Simulation summary

Q: What does r2SCAN+U give for triclinic cobalt(II) metavanadate (remark: the magnetic order is undecided)?
A: The magnetization M is 0.33 Bohr magnetons per atom.
Measurements on it find a saturation moment per atom of 0.3556 μB (single crystal, in a saturating field, magnetisation).

Q: What does r2SCAN give for monoclinic PtRhO3F (space group Pm)?
A: The magnetization M is 0.00 Bohr magnetons per atom.

Task: estimate the PBE result for monoclinic Cs2Cr2Se3 (space group P21/m).
Answer: magnetization M 0.00 Bohr magnetons per atom

Task: estimate the r2SCAN+U result for tetragonal InMoF4 (space group I41md).
Answer: magnetization M 0.00 Bohr magnetons per atom

Q: What does r2SCAN give for orthorhombic Ca2InF7 (space group Aem2)?
A: The magnetization M is 0.00 Bohr magnetons per atom.

Task: estimate the PBE result for triclinic Hf7O8N4 (space group P-1).
Answer: magnetization M 0.00 Bohr magnetons per atom

Q: What does r2SCAN+U give for triclinic KMn5O10 (space group P-1)?
A: The magnetization M is 0.62 Bohr magnetons per atom.

Task: estimate the r2SCAN result for tetragonal MgPb5 (space group I4/mcm).
Answer: magnetization M 0.00 Bohr magnetons per atom

Task: estimate the r2SCAN+U result for Li2MgMn3O8 (space group R-3m) (remark: the magnetic order is undecided).
Answer: magnetization M 0.00 Bohr magnetons per atom
Experimentally, Li2MgMn3O8 (P4332) has a net moment of 0.643 μB/atom (roughly, at 1.8 K, by magnetisation measurements, on a polycrystal).

Task: estimate the r2SCAN+rVV10 result for hexagonal lead bromide chloride (PbBrCl) (space group P-62m).
Answer: magnetization M 0.00 Bohr magnetons per atom

Q: What does r2SCAN+rVV10 give for Al(OH)2F·2H2O (space group Imm2)?
A: The magnetization M is 0.00 Bohr magnetons per atom.

Q: What does r2SCAN give for tetragonal HfZr2O6 (space group P42/nmc)?
A: The magnetization M is 0.00 Bohr magnetons per atom.